Computed values

## rock-salt NZr, (001)-oriented surface, 9.1 Å film
r2SCAN results
DOS near E<sub>F</sub> (about ±0.2 eV): 0.472 states/eV per atom

## Pt<sub>2</sub>Se<sub>4</sub>Te<sub>2</sub>Ti, two-dimensional crystal
HSE06 results
remark: doubtful
E<sub>vac</sub> − E<sub>CBM</sub>: 4.17 eV

## AlB2-type B<sub>2</sub>Hf [#191], (11-20)-oriented surface, 9.4 Å film
PBEsol results
DOS near E<sub>F</sub> (about ±0.2 eV): 0.477 states/eV per atom

## Cl<sub>6</sub>Na<sub>3</sub>Y [#148], (11-20)-oriented surface, 14.1 Å film
HSE06@PBE results
ionisation energy: 8.08 eV

## MnNiSe<sub>2</sub> [#160], two-dimensional crystal, 1 layer
LDA results
DOS near E<sub>F</sub> (about ±0.2 eV): 0.504 states/eV per atom
spin polarization ratio near the Fermi energy: 53.48 %
largest local spin magnetic moment μ<sub>spin</sub>: 3.594 μB

## Si<sub>4</sub>TaTi [#38], (010)-oriented surface, 3.5 Å film
r2SCAN+SOC results
computed bandgap: 0.00 eV

## GeLaSi [#119]
SevenNet-l3i5 (machine-learned potential) results
remark: without LO-TO splitting
highest optical phonon frequency at Γ: 334 cm-1

## MnS<sub>2</sub> [#205], (001)-oriented surface, 5.5 Å film
MACE-MPA-0 (machine-learned potential) results
E<sub>surf</sub>: 0.67 J/m²

## GaIn<sub>3</sub>Se<sub>2</sub>Te<sub>2</sub> [#5], (100)-oriented surface, 4.1 Å film
PBEsol results
ionisation energy: 5.25 eV

## Al3GaF12 [Im-3m]
HSE06@PBE results
computed bandgap: 8.59 eV

## Pt2Ga3 [P-3m1]
PBEsol results
volume: 16.3 A^3/atom
experiment: volume 15.95 Å³/atom (diffraction)

## Si<sub>4</sub>TaW [#65], (010)-oriented surface, 4.0 Å film
PBEsol results
E<sub>surf</sub>: 2.51 J/m²